Simulation summary

Co4Ni4AsP3 [I4mm, no. 107] (at 10 gigapascals) was studied in WC, where its volume equals 10.8 Å³ per atom.
Y2O3 [Pbcn, no. 60] (at 15 gigapascals) was studied in DFT-PBEsol, where its volume equals 12.8 Å³ per atom. Measurements on Y2O3 (Ia-3) at ambient pressure find a volume of 14.81 Å³/atom (diffraction).
Within DFT (r2SCAN), BaAu3Si [I4mm, no. 107] is found to have a volume of 22.6 Å³ per atom.
Within DFT (r2SCAN), Ba2Ag2AsBi [P-6m2, no. 187] is found to have a volume of 30.7 Å³ per atom.
Within SevenNet-l3i5 (machine-learned potential), Mn2P [P4/nmm] (remark: not the ground state) is found to have a volume of 11.3 Å³ per atom. In experiments on Mn2P (P-62m), the volume is 12.26 Å³/atom (diffraction).
Mg4SnSe5 [Immm, no. 71] was studied in hybrid DFT (HSE06), where its volume equals 22.0 Å³ per atom.
Within DFT (LDA), W2Mo2GeSi7 [P4mm, no. 99] is found to have a volume of 13.4 Å³ per atom.
Within PET-MAD-S 1.6 (machine-learned potential), In5Al2As4P3 [R3m, no. 160] is found to have a volume of 25.6 Å³ per atom.
SrYCuS3 [Cmcm, no. 63] was studied in DFT (LDA), where its volume equals 20.3 Å³ per atom.
Within DFT-PBEsol, AlPSe4 [I-4, no. 82] is found to have a volume of 25.4 Å³ per atom.
NiAs-type TiSe [P63/mmc] (-1% biaxial strain in the (11-20) plane) was studied in rVV10, where its volume equals 17.7 Å³ per atom. As measured, unstrained TiSe (P63/mmc) has a volume of 17.06 Å³/atom (diffraction).
InSbSTe2 [C2/m] was studied in PET-MAD-S 1.6+D3(BJ) (machine-learned potential), where its volume equals 28.9 Å³ per atom.
GeS2 [Pna2_1, no. 33] was studied in DFT-PBEsol, where its volume equals 23.1 Å³ per atom. Experimentally, GeS2 (I-42d) has a volume of 22.88 Å³/atom (diffraction).
Within HSE03, Co2ZrGe2 [I4/mmm, no. 139] is found to have a volume of 14.2 Å³ per atom.
La3Tl2 [Immm] was studied in DFT (r2SCAN), where its volume equals 33.2 Å³ per atom.
Within hybrid DFT (HSE06), CaLa2Ga3 [P4/mmm, no. 123] (-1.2% uniaxial strain parallel to [001]) is found to have a volume of 26.2 Å³ per atom.
Within MACE-MPA-0+D3(BJ) (machine-learned potential), AlPSSe3 [P1, no. 1] is found to have a volume of 24.5 Å³ per atom.
Within r²SCAN+D3(BJ)-ATM, ZrGe2O6 [P-31m, no. 162] is found to have a volume of 10.4 Å³ per atom.
Within hybrid DFT (HSE06), Ga7P5As2 [R3m, no. 160] is found to have a volume of 21.1 Å³ per atom.
Ag2CuVTe4 [P-42m, no. 111] was studied in DFT-PBEsol, where its volume equals 28.5 Å³ per atom.
MgZn3Si4As8 [P1, no. 1] was studied in hybrid DFT (HSE06), where its volume equals 22.2 Å³ per atom.
K2Zn2AsSb [P-6m2] was studied in PBE0, where its volume equals 29.3 Å³ per atom.
Within DFT (r2SCAN), CaIn2P2 [R-3m, no. 166] is found to have a volume of 24.8 Å³ per atom. In the lab, CaIn2P2 (P63/mmc) shows a volume of 24.39 Å³/atom (90 K, diffraction).
RbYIn2F6 [R3] was studied in hybrid DFT (HSE06) (remark: doubtful), where its volume equals 23.9 Å³ per atom.